First-principles data

At the AM05 level, Sc3SiC (No. 221) shows an atomic volume of 16.8 Å³ per atom.
According to DFT-r2SCAN, CdSc2O4 (P-42m) has an atomic volume of 16.5 Å³ per atom.
According to r2SCAN+SOC, IrPt3Rh4 (No. 166) has an atomic volume of 14.4 Å³ per atom.
At the DFT-r2SCAN level, K2HfTeO6 (No. 225) (-2.4% strain applied along the [001] axis) shows an atomic volume of 12.6 Å³ per atom.
According to vdW-DF-C09, SrPtZn (No. 187) has an atomic volume of 23.0 Å³ per atom.
According to PET-OMat-S (machine-learned potential), HfNi6Ga (No. 123) has an atomic volume of 12.1 Å³ per atom.
According to PET-MAD-S 1.6 (machine-learned potential), MgCuZn (Pm) (remark: doubtful) has an atomic volume of 14.8 Å³ per atom.
At the optB88-vdW level, RbCa2TaO5 (No. 71) shows an atomic volume of 14.8 Å³ per atom.
At the r2SCAN-L level, Ta3VCo2 (No. 42) shows an atomic volume of 14.8 Å³ per atom.
At the DFT-PBEsol level, CoIrSi4 (No. 166) shows an atomic volume of 13.8 Å³ per atom.
According to DFT (LDA), PbSi5 (C2/m) (+1.2% biaxial strain in the (001) plane) has an atomic volume of 23.0 Å³ per atom.
At the WC level, RbSnSb (R3m) shows an atomic volume of 38.1 Å³ per atom.
At the PET-OMat-S (machine-learned potential) level, MoSiGe (No. 153) shows an atomic volume of 14.5 Å³ per atom.
According to DFT-PBEsol, In4AlP2Sb3 (R3m) has an atomic volume of 29.7 Å³ per atom.
According to r2SCAN+D4, MgCuZnCdSe4 (No. 82) has an atomic volume of 24.1 Å³ per atom.
According to SevenNet-0+D3(BJ) (machine-learned potential), KMgPCl6 (No. 149) has an atomic volume of 26.4 Å³ per atom.
According to DFT-r2SCAN, Zr2N (No. 141) (+1.5% (001) biaxial strain) has an atomic volume of 16.7 Å³ per atom.
According to r2SCAN+D3(BJ)-ATM, KSr2Nb3O10 (No. 123) has an atomic volume of 14.5 Å³ per atom.
According to DFT-HSE06, MnFe2Si (No. 225) (-0.8% (110) biaxial strain) (remark: doubtful) has an atomic volume of 12.8 Å³ per atom. Experimentally, unstrained MnFe2Si (Fm-3m) has a volume of 10.92 Å³/atom (diffraction).
According to PET-MAD-S 1.6 (machine-learned potential), MgZn3SeS2Te (No. 38) has an atomic volume of 23.3 Å³ per atom.
According to DFT-PBEsol, CaLa2Zn (No. 123) has an atomic volume of 31.5 Å³ per atom.
At the HISS level, Ba2MgIn3 (No. 8) (-0.75% (001) biaxial strain) shows an atomic volume of 32.6 Å³ per atom.
According to HSE03, Hf2Sb (No. 69) has an atomic volume of 21.9 Å³ per atom.
According to DFT-PBEsol, ScTi5 (No. 189) has an atomic volume of 17.6 Å³ per atom.